Simulation summary

At the GLLB-SC level, alpha-lead difluoride (Pnma, orthorhombic) (+3.6% isotropic strain within the (001) plane) shows a calculated minimum direct band gap of 7.250 eV. Experiment gives unstrained PbF2 (cubic, Fm-3m) a band gap of 5.0 eV.

At the MACE-MPA-0+D3(BJ) (machine-learned potential) level, TiSi3O8 (R3m, rhombohedral) shows a ΔEf of -2.94 eV/atom.

At the rev-vdW-DF2 level, CdGe2SnTe5 (P3m1, trigonal) shows a cell volume per atom of 28.7 Å^3/atom.

At the PBE level, Hf3V4Fe3Si6 (P-62m) shows a cell volume per atom of 14.5 Å^3/atom.

According to PBE+D3(BJ), antimony tritelluride (Sb2Te3) (R-3m, rhombohedral) (+1% equibiaxial strain in (0001), other strain components zero) has a ⟨dNN⟩ of 3.048 Å, a min. Te–1NN distance of 3.019 Å and a longest Te–neighbour distance in the first coordination sphere of 3.166 Å.

According to PET-OMat-S (machine-learned potential), TiWAl (P-6m2) (remark: without LO-TO splitting) has a maximum zone-center phonon frequency (no LO-TO splitting) of 281 cm^-1.

According to revPBE, an atomically thin sheet of HfZrSn2Se8 has an average DOS within approximately ±0.2 eV of the Fermi level of 0.183 states/eV per atom.

At the revTPSS level, tetragonal chromium monoboride shows a calculated band gap Eg of 0.00 eV. Experimentally, CrB (orthorhombic, Bf type, Cmcm) has a band gap of 0 eV (metallic, no gap).

At the PET-OMat-S (machine-learned potential) level, MgZnSeTe (Pmm2, orthorhombic) (+0.5% isotropic strain within the (001) plane) (remark: without LO-TO splitting) shows a maximum zone-center phonon frequency (no LO-TO splitting) of 269 cm^-1.

According to WC, MnCoSn2 (Fm-3m, cubic) (-0.8% isotropic strain within the (111) plane) (remark: not the ground state) has an average DOS within approximately ±0.2 eV of the Fermi level of 1.271 states/eV per atom, a Fermi-surface average of vF of 2.340 10⁵ m/s, a DOS spin polarization near EF of -58.04 % and a maximum local spin moment of 2.664 μB.

According to PBE, rock-salt TiN (Fm-3m) (+0.5% uniaxial strain along [110]) has a cell volume per atom of 9.6 Å^3/atom. When unstrained TiN (Fm-3m) is measured, the volume is 9.51 Å³/atom (diffraction).

According to r2SCAN, ordered Al0.5In0.5N (Cm, monoclinic) (+1.5% equibiaxial strain in (001), other strain components zero) has a calculated minimum direct band gap of 1.520 eV. In the lab, Al0.5In0.5N (alloy, wurtzite, P63mc) shows an optical gap of 2.56 eV (film, sputtered on sapphire, degenerate n-type 10^20-10^21 cm-3, Burstein-Moss shifted).

At the PBE level, Ti2WMoC4 (C2/m, monoclinic) (+2% isotropic strain within the (001) plane) shows a calculated band gap Eg of 0.00 eV.

According to PBE, Pb2TiRuO6 (Pmm2) (-1.6% biaxial strain in the (001) plane) has a longest Pb–neighbour distance in the first coordination sphere of 3.065 Å and an εzz (z normal to the (001) plane) of 1.916 %.

At the PET-MAD-S 1.6 (machine-learned potential) level, NbTiMo2 (Fm-3m, cubic) shows a B0 of 149 GPa.

At the r2SCAN level, V3Pb (P63/mmc, hexagonal) shows a cell length a of 5.730 Å, a c of 4.527 Å, a ρ of 9.288 g/cc, a ⟨dNN⟩ of 2.594 Å, a min. V–1NN distance of 2.501 Å and a longest V–neighbour distance in the first coordination sphere of 3.230 Å.

According to PBEsol, Ge3Si3N8 (C2) (-1.5% biaxial strain in the (001) plane) has a cell volume per atom of 10.2 Å^3/atom.

According to PBE+D3, ordered Al0.5Ga0.5F3 (R-3, rhombohedral) (+1.5% isotropic strain within the (0001) plane) has an E_strained − E_unstrained of 0.894 meV per atom and an average in-plane normal stress (+ tensile, − compressive) of 0.805 GPa.

According to revTPSS, Sb2TiAlO6 (Pmm2, orthorhombic) has an average DOS within approximately ±0.2 eV of the Fermi level of 0.166 states/eV per atom, a DOS spin polarization near EF of 63.03 % and a maximum local spin moment of 0.568 μB.

At the PET-OMAD-S (machine-learned potential) level, Pt2Sn3 (P63/mmc) shows a cell volume per atom of 21.3 Å^3/atom. Measurements on it find a volume of 21.08 Å³/atom (diffraction).

At the revPBE+D3(BJ) level, ordered Sn0.125Si0.875C (P3m1, trigonal) shows a mh* (harmonic average over directions) of 0.624 m_e.

According to r²SCAN+rVV10, TiPtSe2Te2 (P-3m1) (at 3 GPa) has a calculated band gap Eg of 0.00 eV.

At the r2SCAN level, PtNi3GeSi3 (Pm, monoclinic) (uniaxial strain ε = -1% along [100]) shows a cell length a of 5.218 Å, a unit cell dimension b of 3.454 Å, a c of 5.782 Å, a ρ of 8.413 g/cc, a ⟨dNN⟩ of 2.303 Å and a min. Ni–1NN distance of 2.234 Å.

According to B3LYP, BiSbSe2Te (R3m, rhombohedral) (-1.2% isotropic strain within the (0001) plane) has a calculated minimum direct band gap of 1.031 eV. Experimentally, unstrained BiSbSe2Te (alloy, R-3m) has a band gap of 0.26 eV (5 K, onset of infrared transmittance).